Calculated properties

formula, space group, case, theory, result, measured
Ti3GeO8, P2/m, -, MACE-MPA-0 (machine-learned potential), bulk modulus 194 GPa, -
zinc-blende CdS, "F-43m, no. 216", -, PBEsol, volume 24.6 Å³ per atom, volume = 24.81 Å³/atom (diffraction)
TiO₂, "Fm-3m, no. 225", lattice parameters set to HfO₂ values, PBE, calculated band gap 0.97 eV, unstrained TiO2 (phase not stated): band gap = 3.05 eV (above 800 K)
MnFe₂Pt₃Ni₆, "Pmm2, no. 25", sheared by +1.5% between the [001] and [100] axes, SevenNet-l3i5 (machine-learned potential), energy relative to the unstrained cell 0.737 meV/atom; shear stress 1.276 GPa, -
Li₂TiWO₆, "R3, no. 146", -, PET-OMAD-S (machine-learned potential), volume 10.0 Å³ per atom, -
Ti3Ta2Nb2N7, R3m, at 12 GPa, PBE, density of states within about 0.4 eV of the Fermi level 0.413 states/eV per atom, -
Pt2RuNiSi4, Pm, -, PBE, density 9.667 g/cm³; mean distance to the nearest neighbour 2.400 Å; lattice constant a 5.520 Å; lattice constant b 3.351 Å; lattice constant c 6.149 Å; β of the conventional cell 90.01 °, -
ZrTaSiN, "R3m, no. 160", -, LDA, density 9.249 g/cm³; mean distance to the nearest neighbour 2.294 Å; lattice constant a 3.237 Å; lattice constant c 18.66 Å; mean distance from the Ta site to its 3 nearest neighbours 2.150 Å, -